{"formula": "hcp Ni", "sg": "#194", "experiment": "Ni (Fm-3m): volume = 10.94 Å³/atom (293 K, diffraction)", "xc": "DFT (r2SCAN)", "volume per atom [Å3/atom]": 10.5}
{"formula": "Cu2ZnSnS4", "sg": "I-4", "case": "+3% uniaxial strain along [001]", "experiment": "unstrained Cu2ZnSnS4 (I-4): volume = 20.02 Å³/atom (293 K, diffraction)", "xc": "DFT (r2SCAN)", "volume per atom [Å3/atom]": 20.0}
{"formula": "V4SnC2Se", "sg": "P-6m2", "xc": "DFT (PBEsol)", "volume per atom [Å3/atom]": 12.5}
{"formula": "alpha-YSF", "experiment": "YSF (P63/mmc): volume = 19.75 Å³/atom (diffraction)", "xc": "PET-OMat-S (machine-learned potential)", "volume per atom [Å3/atom]": 16.4}
{"formula": "KNaZnTe2", "sg": "#119", "xc": "hybrid DFT (HSE06)", "volume per atom [Å3/atom]": 31.9}
{"formula": "SrMg2SnSi", "sg": "#107", "xc": "PET-OMAD-S (machine-learned potential)", "volume per atom [Å3/atom]": 24.6}
{"formula": "Pt3Al", "sg": "Pm-3m", "case": "-1.5% uniaxial strain along [111]", "xc": "MACE-MPA-0 (machine-learned potential)", "volume per atom [Å3/atom]": 15.0}
{"formula": "ScAgSSe", "sg": "#160", "xc": "DFT-LDA", "volume per atom [Å3/atom]": 20.9}
{"formula": "RbHgBiCl6", "sg": "#149", "xc": "DFT (r2SCAN)", "volume per atom [Å3/atom]": 34.1}
{"formula": "Na4H2O2BrCl", "sg": "Pm", "xc": "DFT (r2SCAN)", "volume per atom [Å3/atom]": 15.9}
{"formula": "Ni2AuCd", "sg": "#123", "case": "ε_[100] = -1%, uniaxial", "xc": "HSEsol+SOC", "volume per atom [Å3/atom]": 13.7}
{"formula": "LaCo2B2", "sg": "#139", "case": "at a pressure of 3 GPa", "xc": "hybrid DFT (HSE06)", "volume per atom [Å3/atom]": 12.8}